compound, space group, case, functional, average volume per atom [Å^3/atom], measured
CdHfN2, P3m1, -, r2SCAN+rVV10, 13.5, -
Bi2MnNiO6, I4/m, -, GGA-PBE, 11.6, -
Li4Ba3Ge2N6, C2/m, -, r2SCANh, 14.1, -
BCo3Hf, Pm-3m, NM calculation, r²SCAN, 11.2, -
C2K2, I41/acd, -, r²SCAN, 26.3, volume 26.00 Å³/atom (diffraction)
Bi2S5Sn, Pbam, -, r²SCAN, 23.8, -
GdGe2Ir, Immm, -, r²SCAN, 19.2, -
F4MnNa2, P4122, -, r²SCAN, 14.1, -
BaBeBr3H, P21/c, -, HSE06+D3, 26.2, -
Ce2Ni3Zn14, R-3m, -, r²SCAN, 15.2, -
MgRb2S4Si, F222, -, r2SCAN+rVV10, 28.0, -
Pt2Si2Th, P4/nmm, -, r²SCAN, 17.9, -
Li4O4Ti, Cmcm, -, GGA-PBE, 10.2, -
Br4CdCs2, Fd-3m, -, GGA-PBE, 47.0, Br4CdCs2 (Pnma): volume 40.60 Å³/atom (diffraction)
BaCo2O4, I-4, -, r2SCAN+U, 16.2, -
LiN2Ta, R-3m, -, HSEsol, 10.2, -